- B2NP (space group P-4m2): MACE-MPA-0 (machine-learned potential) (remark: doubtful: it relaxed to a cell whose proportions differ from the given one's by over 8%) formation energy -0.31 eV/atom
- Sc2Ga2AlN5 (space group R3m): MACE-MPA-0 (machine-learned potential) formation energy -1.02 eV/atom
- Cr3P (space group I-42m): PBE (remark: doubtful: it includes the strain energy of another functional's geometry) formation energy -0.32 eV/atom; vs experimental value: Cr3P (I-4): formation enthalpy -184.2 kJ/mol, or -0.4774 eV/atom (powder, 298.15 K, Knudsen effusion and DSC)
- Ni3CoN (space group R3m): revTPSS (remark: doubtful: it includes the strain energy of another functional's geometry) formation energy 0.36 eV/atom
- InGaAsP (space group Cm): PET-OMat-S (machine-learned potential) formation energy -0.28 eV/atom
- TiCo2Ga (space group P4/mmm): PBE (remark: doubtful: it includes the strain energy of another functional's geometry) formation energy -0.40 eV/atom; vs experimental value: TiCo2Ga (Fm-3m): formation enthalpy -217 kJ/mol (give or take 0.027, at 298 K, by direct synthesis calorimetry)
- Pb2SnTiO6 (space group R3m): SCAN (remark: doubtful: it includes the strain energy of another functional's geometry) formation energy -2.10 eV/atom
- Au2CdSiSe4 (space group I-4): PBE+D3(BJ) formation energy -0.17 eV/atom
- low cristobalite (silicon(IV) oxide): MACE-MPA-0 (machine-learned potential) formation energy -2.98 eV/atom; vs experimental value: formation enthalpy -3.1381 eV/atom (low cristobalite, 298.15 K)
- AlIn5SbAs5 (space group Pm): MACE-MPA-0 (machine-learned potential) formation energy -0.24 eV/atom
- Mg2Cu3Au (space group R-3m): PBEsol (remark: doubtful: it includes the strain energy of another functional's geometry) formation energy -0.23 eV/atom
- TaNbB2 (space group Cc): PW91 (remark: doubtful: it includes the strain energy of another functional's geometry) formation energy -0.78 eV/atom
- CsRbIn2BrCl5 (space group Imm2): LDA formation energy -1.57 eV/atom
- CoPtB (space group Fmmm): PET-OMat-S (machine-learned potential) (remark: doubtful: it relaxed to a cell whose proportions differ from the given one's by over 8%) formation energy -0.02 eV/atom
- TaWN2 (space group Amm2): vdW-DF-cx (remark: doubtful: it includes the strain energy of another functional's geometry) formation energy -1.05 eV/atom
- Ta3Nb4P7 (space group C2/m): PBE formation energy -0.62 eV/atom
- strontium zirconium trioxide (SrZrO3) (space group Imma): PW91 (remark: doubtful: it includes the strain energy of another functional's geometry) formation energy -3.48 eV/atom; vs experimental value: SrZrO3 (Pnma): formation enthalpy -1767.3 kJ/mol (298 K)
- InGa3TeSe3 (space group P3m1): r2SCAN (remark: doubtful: it includes the strain energy of another functional's geometry) formation energy -0.57 eV/atom
- Ca2RuCrO6 (space group P4/mmm): PBE+U formation energy -2.41 eV/atom
- Ti4CP (space group I-4m2): PBEsol formation energy -0.53 eV/atom
- RuFeAl2 (space group P4/mmm): SevenNet-0 (machine-learned potential) formation energy -0.54 eV/atom
- Mg2NiAlO5 (space group Ima2): PBE+U formation energy -2.49 eV/atom
- magnesium germanium diarsenide (MgGeAs2) (space group Pna21): SevenNet-l3i5 (machine-learned potential) formation energy -0.28 eV/atom
- α-trigermanium tetranitride: PBE+D3 (remark: doubtful: it includes the strain energy of another functional's geometry) formation energy 0.01 eV/atom; vs experimental value: Ge3N4 (phase not stated): formation enthalpy -61.9 kJ/mol, or -0.0917 eV/atom (298 K)
- CdZn2Sn (space group F-43m): PBEsol formation energy 0.20 eV/atom
- HfZrSe2Te2 (space group P2/m): PET-OMAD-S (machine-learned potential) (remark: doubtful: it includes the strain energy of another functional's geometry) formation energy -1.09 eV/atom
- Mg2SSe (space group P3m1): PBEsol+SOC (remark: doubtful: it includes the strain energy of another functional's geometry) formation energy -1.31 eV/atom
- NaGaSe2 (space group I-42d): PET-OMat-S (machine-learned potential) formation energy -0.86 eV/atom
- Cu3GeO4 (space group Cm): rev-vdW-DF2 formation energy -0.71 eV/atom
- CrTi3HfN5 (space group I4mm): LDA (remark: doubtful: it includes the strain energy of another functional's geometry) formation energy -2.10 eV/atom
- Sn5SbAs6 (space group Cm): r2SCAN formation energy 0.02 eV/atom
- GaB4N5 (space group R3m): PET-MAD-S 1.6 (machine-learned potential) formation energy -0.94 eV/atom